Simulation summary

MoB4 (molybdenum tetraboride) [P63/mmc, #194] was studied in DFT-HSE06, where its cell volume per atom equals 8.1 Å^3/atom. Within rVV10, PbSnSe2 [Cm] is found to have a cell volume per atom of 30.3 Å^3/atom. Within DFT-PBEsol, CuAl2 [Cmmm] is found to have a cell volume per atom of 14.2 Å^3/atom. Measurements on CuAl2 (I4/mcm) find a volume of 14.96 Å³/atom (diffraction). Within MACE-MPA-0 (machine-learned potential), GaCdZr4 [I422, #97] ([110] axis strained uniaxially by +2%) is found to have a cell volume per atom of 21.9 Å^3/atom. In3AgAs2S2 [P-4m2, #115] (P = 1.5 GPa) was studied in MACE-MPA-0 (machine-learned potential), where its cell volume per atom equals 26.9 Å^3/atom. VCa2O3 [Immm, #71] ([010] axis strained uniaxially by +1.6%) was studied in HISS, where its cell volume per atom equals 12.4 Å^3/atom. Sn3TiSe8 [P2/m, #10] ([100] axis strained uniaxially by +1.2%) was studied in HSE06+D3(BJ), where its cell volume per atom equals 23.8 Å^3/atom. Within DFT-r2SCAN, ZrScGe2As2 [P4mm, #99] is found to have a cell volume per atom of 19.1 Å^3/atom. TiSc [Pmma, #51] was studied in DFT-PBEsol, where its cell volume per atom equals 19.8 Å^3/atom. V2InLuO8 [I-4m2, #119] was studied in PBEsol+U, where its cell volume per atom equals 12.6 Å^3/atom. W2S3Te [P3m1, #156] ([11-20] axis strained uniaxially by +2%) was studied in rVV10, where its cell volume per atom equals 20.6 Å^3/atom. CsCl2 [C2/m, #12] was studied in r²SCAN+D3(BJ)-ATM+SOC, where its cell volume per atom equals 38.2 Å^3/atom. TaLaBa2O6 [R-3, #148] ([1-100] axis strained uniaxially by +0.8%) was studied in MACE-MPA-0 (machine-learned potential), where its cell volume per atom equals 16.6 Å^3/atom. SnZn2S4 [I-42m, #121] was studied in DFT (LDA), where its cell volume per atom equals 20.9 Å^3/atom. Within DFT (LDA), ZnCdSe2 [Pmc21, #26] is found to have a cell volume per atom of 24.1 Å^3/atom. MnZr2Ta [Immm, #71] was studied in TM, where its cell volume per atom equals 17.9 Å^3/atom. Within DFT-HSE06, NiCuCoAl [Pmmm, #47] (remark: doubtful) is found to have a cell volume per atom of 12.0 Å^3/atom. Cu2SiS3 [Cmc21, #36] ((001) in-plane biaxial strain of -1%) was studied in DFT-PBEsol, where its cell volume per atom equals 16.8 Å^3/atom. Within PET-OMAD-S (machine-learned potential), Mo2NbHf [P4/mmm, #123] is found to have a cell volume per atom of 17.0 Å^3/atom. Within DFT-PBEsol, AuCu2Ag [Pmmm] is found to have a cell volume per atom of 14.1 Å^3/atom. Al2In3P4Sb [R3m, #160] was studied in DFT-r2SCAN, where its cell volume per atom equals 25.2 Å^3/atom. C (carbon) [R-3m, #166] ([0001] axis strained uniaxially by +2.4%) was studied in rVV10, where its cell volume per atom equals 9.3 Å^3/atom. Measurements on unstrained C (Fd-3m) find a volume of 5.67 Å³/atom (323 K, diffraction). Within WC, IrB (iridium monoboride) [P63/mmc, #194] is found to have a cell volume per atom of 10.4 Å^3/atom. Within DFT-r2SCAN, Hg3Mg2S4Te [R3m, #160] is found to have a cell volume per atom of 26.7 Å^3/atom.